Compound  Symmetry  Case  Functional  Remark  Result  expt.
MgO  Fm-3m  at 4.5 GPa  PBE  -  bulk modulus K 171 GPa  MgO (periclase, Fm-3m) at ambient pressure: bulk modulus 160 GPa (single crystal, 298 K, adiabatic)
CuGaSe2  R-3m  -  PBEsol  without LO-TO splitting  highest optical phonon frequency at Γ 321 1/cm  CuGaSe2 (chalcopyrite, I-42d): highest zone-centre phonon 273 cm⁻¹ (single crystal, E mode, Raman)
Pt2Ga3  P-3m1  -0.75% (0001) biaxial strain  PBEsol  -  mean density of states in a window of roughly ±0.2 eV centred on E_F 0.227 states/eV per atom; direction-averaged Drude plasma frequency 5.125 eV; ab-plane unscreened plasma frequency 5.674 eV; free-carrier plasma energy in the c direction 3.793 eV; directionally averaged resistivity–mean free path product 17.25 10⁻¹⁶ Ω m²; ρ_0λ within the basal plane 14.51 10⁻¹⁶ Ω m²  -
GaAl3N2As2  P-4m2  -  PBEsol  -  mean atomic volume 16 A^3/atom  -
Nb3CN2  I4/mmm  -  PBEsol  -  formation energy from the elements -1.0 eV atom⁻¹  -
NaYS2  R-3m  -  PBEsol  -  mean atomic volume 22 A^3/atom  volume 22.49 Å³/atom (302 K, diffraction)
B1 CdO  -  -  PBEsol  -  theoretical band-gap energy 0.0 eV  band gap 0.8 eV
RuIrAlCu  P3m1  -  PBEsol  -  elastic tensor component C13 139.8 GPa; elastic tensor component C33 392.2 GPa; elastic tensor component C44 89.31 GPa; direction-averaged Drude plasma frequency 4.822 eV; ab-plane unscreened plasma frequency 4.818 eV; free-carrier plasma energy in the c direction 4.829 eV  -
TiNi2Sn  Fm-3m  -  r²SCAN+rVV10  -  mean density of states in a window of roughly ±0.2 eV centred on E_F 0.602 states/eV per atom; average band velocity magnitude at E_F 3.387 10⁵ m/s  -
TiW2Al  P4/mmm  -  r2SCAN  -  elastic tensor component C13 116.6 GPa; elastic tensor component C33 375.3 GPa; elastic tensor component C44 79.28 GPa; direction-averaged Drude plasma frequency 4.928 eV; ab-plane unscreened plasma frequency 3.677 eV; free-carrier plasma energy in the c direction 6.769 eV  -
MgGeN2  R-3m  -  SCAN  doubtful: it includes the strain energy of another functional's geometry  formation energy from the elements -0.5 eV atom⁻¹  -
rock-salt CaTe  -  -  PW91  -  mean atomic volume 33 A^3/atom  volume 31.93 Å³/atom (diffraction)
ordered Mo0.5W0.5Si2  Cmmm  -  PET-OMat-S (machine-learned potential)  -  polycrystalline shear modulus in the Voigt-Reuss-Hill approximation 158.9 GPa; polycrystalline Young's modulus (Hill) 380.2 GPa; Poisson's ratio (Voigt–Reuss–Hill average) 0.197; isotropic aggregate V_P 7.267 km s⁻¹; polycrystalline transverse sound velocity 4.466 km s⁻¹; Debye characteristic temperature from elastic data 614.4 K  -
vacancy-ordered double perovskite Cs2SnBr6  Fm-3m  -  r2SCAN  -  formation energy from the elements -1.6 eV atom⁻¹  -
ordered Al0.75Ga0.25As  P-43m  -  PBEsol  -  mean atomic volume 23 A^3/atom  -
calcite-type InBO3  -  -  GLLB-SC  -  m_e* 0.46 m_0  -